[DFT (r2SCAN)] Li2Be3GeN4 (C2/m, #12): V/N = 8.7 Å³ per atom
[DFT-PBE] KBiF6 (P42/mcm, #132): V/N = 19.2 Å³ per atom; vs measured: KBiF6 (P-4c2): volume = 17.33 Å³/atom (diffraction)